| Compound | Space group | Case | Theory | Remark | Result | expt. |
|---|---|---|---|---|---|---|
| Ti3VCrN5 | R3m | - | PET-OMat-S (machine-learned potential) | without LO-TO splitting | maximum zone-center phonon frequency (no LO-TO splitting) 573 1/cm | - |
| TiFe2In | P4/mmm | - | MACE-MPA-0 (machine-learned potential) | - | cell volume per atom 14 Å³ per atom | - |
| CoPd5 | Amm2 | - | HSE03 | - | net spin moment 0.6 Bohr magnetons per atom | - |
| Mo2S2SeTe | P3m1 | -1% biaxial strain in the (0001) plane | rev-vdW-DF2 | without LO-TO splitting | maximum zone-center phonon frequency (no LO-TO splitting) 425 1/cm | - |
| Ge2Bi2S5 | P-3m1 | +2.4% biaxial strain in the (0001) plane, other dimensions held | rev-vdW-DF2 | - | absorption edge at α = 10 μm⁻¹ 1.461 eV; optical reflectance for 589 nm light 53.18 %; 589 nm refractive index 5.716; extinction coefficient k at 589 nm 1.930; 193 nm refractive index 0.773; extinction coefficient k at 193 nm 1.399 | - |
| MgZn6S6Se | R3m | -1% biaxial strain in the (0001) plane | PET-OMat-S+D3(BJ) (machine-learned potential) | - | cell volume per atom 20 Å³ per atom | - |
| La2Cd2Ge | Cmcm | +1.5% uniaxial strain along [100], other dimensions held | DFT (PBEsol) | - | density of states N(E) averaged over approximately EF ± 0.2 eV 0.924 states/eV per atom; total energy per atom referenced to zero strain 1.637 meV atom⁻¹; uniaxial stress (tension positive) 1.361 GPa | - |
| Nb6CuP2 | P-62m | - | HSE06 hybrid DFT | - | density of states N(E) averaged over approximately EF ± 0.2 eV 0.612 states/eV per atom | - |
| Ca2SnO4 | I4/mmm | at 16 GPa | PET-MAD-S 1.6 (machine-learned potential) | - | compression modulus 201 GPa | Ca2SnO4 (orthorhombic Pb2PtO4-type, Pbam): bulk modulus 125 GPa (300 K, high-pressure synchrotron powder XRD) |
| PbHgSe2 | P3m1 | - | r2SCAN-L | - | electron effective mass m* 0.17 m0 | - |
| BeSe2 | Pa-3 | at 2 GPa | PBEsol+D3 | - | cell volume per atom 16 Å³ per atom | - |
| LaYAgAl | P4mm | - | HSE06 hybrid DFT | - | density of states N(E) averaged over approximately EF ± 0.2 eV 0.500 states/eV per atom; average vF 4.658 10⁵ m/s | - |
| Ga7P2As3Sb2 | Cm | - | PET-MAD-S 1.6+D3(BJ) (machine-learned potential) | - | compression modulus 65 GPa | - |
| Na5InF8 | I-4 | - | DFT (PBEsol) | - | E_form -2.6 eV/atom | - |
| Co2AlSi2 | P-3m1 | - | DFT (PBEsol) | - | density of states N(E) averaged over approximately EF ± 0.2 eV 0.293 states/eV per atom; shear modulus (VRH average) 106.7 GPa; E_VRH 270.3 GPa; single-crystal elastic constant C11 332.5 GPa; single-crystal elastic constant C12 99.88 GPa; single-crystal elastic constant C13 113.8 GPa | - |
| dipotassium cyanamide (K2CN2) | I4/mmm | - | DFT (PBEsol) | - | E_form -0.5 eV/atom | - |